AuCeIn (P-62m, hexagonal); PBE; V/N 25 Å³ per atom; vs expt.: volume = 24.27 Å³/atom (diffraction)
Ag<sub>2</sub>CaLu<sub>2</sub>S<sub>5</sub> (C2/m, monoclinic); r2SCAN; V/N 21 Å³ per atom